* Ga5PAs4 (No. 160): PET-MAD-S 1.6 (machine-learned potential) GH 41.98 GPa, Young's modulus (Voigt–Reuss–Hill average) 103.8 GPa, elastic stiffness coefficient c11 129.3 GPa, elastic stiffness coefficient c12 37.75 GPa, elastic stiffness coefficient c13 29.54 GPa, elastic stiffness coefficient c33 137.9 GPa
* N-phase sodium niobate: PBEsol GH 52.45 GPa, Young's modulus (Voigt–Reuss–Hill average) 136.7 GPa, elastic stiffness coefficient c11 210.4 GPa, elastic stiffness coefficient c12 75.17 GPa, elastic stiffness coefficient c13 68.16 GPa
* Cd6SSe2Te3 (No. 156): PET-OMat-S (machine-learned potential) GH 13.96 GPa, Young's modulus (Voigt–Reuss–Hill average) 37.51 GPa, elastic stiffness coefficient c11 62.51 GPa, elastic stiffness coefficient c12 30.03 GPa, elastic stiffness coefficient c13 26.60 GPa, elastic stiffness coefficient c33 68.41 GPa
* silver (No. 225): GFN1-xTB (tight binding) GH 23.69 GPa, Young's modulus (Voigt–Reuss–Hill average) 66.44 GPa, elastic stiffness coefficient c11 133.2 GPa, elastic stiffness coefficient c12 103.4 GPa, elastic stiffness coefficient c44 32.29 GPa, Poisson's ratio from the Hill-averaged bulk and shear moduli 0.402 [measured: shear modulus = 27 GPa, Young's modulus = 79 GPa (fcc), C11 = 120 GPa (fcc, single crystal, 298 K), C12 = 93.67 GPa (fcc, single crystal, 300 K), C44 = 46.1 GPa, Poisson's ratio = 0.37 (polycrystal, 295 K)]
* TiNbSr2O6 (No. 123): SevenNet-l3i5 (machine-learned potential) GH 81.05 GPa, Young's modulus (Voigt–Reuss–Hill average) 208.6 GPa, elastic stiffness coefficient c11 308.7 GPa, elastic stiffness coefficient c12 95.05 GPa, elastic stiffness coefficient c13 91.60 GPa, elastic stiffness coefficient c33 294.0 GPa
* ZnHgSeTe (No. 156): WC (remark: doubtful) GH 13.29 GPa, Young's modulus (Voigt–Reuss–Hill average) 36.72 GPa, elastic stiffness coefficient c11 70.16 GPa, elastic stiffness coefficient c12 46.08 GPa, elastic stiffness coefficient c13 36.66 GPa, elastic stiffness coefficient c33 86.00 GPa
* L12-ordered PtFe3: EAM (force field) GH 36.02 GPa, Young's modulus (Voigt–Reuss–Hill average) 100.5 GPa, elastic stiffness coefficient c11 170.1 GPa, elastic stiffness coefficient c12 153.4 GPa, elastic stiffness coefficient c44 84.20 GPa, Poisson's ratio from the Hill-averaged bulk and shear moduli 0.395
* AlGaB2N4 (No. 160): PBEsol GH 136.3 GPa, Young's modulus (Voigt–Reuss–Hill average) 346.4 GPa, elastic stiffness coefficient c11 418.8 GPa, elastic stiffness coefficient c12 182.4 GPa, elastic stiffness coefficient c13 102.1 GPa